trigonal ordered SnS1.75Se0.25 in P3m1, #156, +2.4% biaxial (0001) strain at constant perpendicular cell length | HSE06@PBE | theoretical smallest direct gap: 1.721 eV
rhombohedral Ta3Zr2C3Si2 in R3m, #160, constrained to the Ta3Ti2C3Si2 lattice | PBEsol | density of states within about 0.2 eV of the Fermi level: 0.506 states/eV per atom
CoPtIr2Si4 in Pm | PBE | energy of formation: -0.66 eV per atom
orthorhombic calcium hafnate, (100)-plane biaxial strain: +1% | LDA | mean electron mass: 0.78 electron masses
BaPbZr2O6 in Pmm2, at 2.5 GPa | SCAN | mean electron mass: 0.90 electron masses
B27 iron monoboride, (001)-plane biaxial strain: +2% | PBE | longest distance from B to its first shell of neighbours: 1.808 Å | strain normal to the (001) plane: -1.409 %
monoclinic ScTaCl8 in P2, #3 | SevenNet-l3i5+D3(BJ) (machine-learned potential) (remark: without LO-TO splitting) | top optical phonon: 406 cm⁻¹
Mn6NiAlC2 in P4/mmm | PET-OMat-S (machine-learned potential) | lowest optical phonon at the zone centre (negative if imaginary): 121.0 cm⁻¹
rhombohedral ordered Sn0.2Si0.8C in R3m, #160, (10-10)-plane biaxial strain: +1.2% | LDA | energy relative to the unstrained cell: 4.867 meV/atom | mean in-plane stress, positive in tension: 5.755 GPa
monoclinic WHf2TiS5Se3 in Pm, #6 | r2SCAN+D3(BJ) | energy of formation: -1.24 eV per atom
hexagonal LuFe2C in P6_222, #180 | PBE | volume: 12.5 Å³ per atom
orthorhombic ordered Cd0.5Zn0.5Te0.25Se0.75 in Fmm2, #42 | PBE (remark: without LO-TO splitting) | top optical phonon: 189 cm⁻¹
Mg2CdZn2O5 in Imm2 | PBEsol | mean electron mass: 0.21 electron masses
trigonal GeBi2Sb2S7 in P3m1, #156 | rVV10 | hole mass (harmonic mean over directions): 0.405 m_e
monoclinic ordered AlSe0.625S0.375 in Cm, #8 | LDA (remark: doubtful) | mean electron mass: 0.48 electron masses
triclinic ordered Sc0.5Al1.5BN3 in P1, #1 | PBEsol | hole mass (harmonic mean over directions): 0.767 m_e
cubic SbTe in Fm-3m, #225 | PET-OMAD-S (machine-learned potential) | volume: 30.1 Å³ per atom
tetragonal ZnInAlS4 in I-4, #82 | LDA | volume: 20.9 Å³ per atom
tetragonal PrBiTe2Cl2 in P4mm, #99, uniaxially strained by +0.5% along [110] | MACE-MPA-0+D3(BJ) (machine-learned potential) | energy relative to the unstrained cell: 0.201 meV/atom | uniaxial stress, positive in tension: 0.460 GPa
AlCu in P63/mmc | r2SCAN+rVV10 | theoretical band gap: 0.00 eV [lab value: AlCu (C2/m): band gap 0 eV (metallic, no gap)]
cubic BTO, uniaxially strained by -2% along [001] | revPBE | mean electron mass: 0.58 electron masses [lab value: unstrained BaTiO3 (P4mm): electron mass 6.5 m_e]
tetragonal GeScSbTe4 in I-4m2, #119, uniaxially strained by +1.5% along [001] | MACE-MPA-0 (machine-learned potential) | volume: 31.4 Å³ per atom
rhombohedral Y4CdAs4S in R3m, #160, uniaxially strained by -1% along [0001] | PBE | mean electron mass: 0.35 electron masses
SrMg2Bi2 in P-3m1, -1.2% uniaxial strain along [11-20] | PBE0@PBE | theoretical smallest direct gap: 1.745 eV
hexagonal ordered W0.5Mo0.5PBr in P-6m2, #187, pressurized to 1 GPa | optB88-vdW | density of states within about 0.2 eV of the Fermi level: 0.973 states/eV per atom
Sn5Ge3O8 in P4mm, P4mm order with 17% unlike pairs | HSE06@PBE | theoretical smallest direct gap: 1.284 eV
monoclinic TiSnS2Se2 in C2/m, #12 | LDA | density of states within about 0.2 eV of the Fermi level: 0.320 states/eV per atom
tetragonal In5Sb4Bi in I-4m2, #119 | PBE (remark: without LO-TO splitting) | top optical phonon: 168 cm⁻¹
monoclinic ordered Ta0.5Nb0.5VN2 in Pm, #6, uniaxially strained by -1.5% along [100] | PBE | density of states within about 0.4 eV of the Fermi level: 0.173 states/eV per atom | energy relative to the unstrained cell: 4.069 meV/atom | uniaxial stress, positive in tension: -8.707 GPa
orthorhombic TiWO5 in Amm2, #38 | PW91 (remark: doubtful: it includes the strain energy of another functional's geometry) | energy of formation: -2.48 eV per atom
trigonal MgCdZnO3 in P3m1, #156, (0001)-plane biaxial strain: +1% | r2SCAN (remark: without LO-TO splitting) | top optical phonon: 623 cm⁻¹
L12-ordered PdFe3 | PBE | volume: 13.0 Å³ per atom [lab value: volume 13.91 Å³/atom (diffraction)]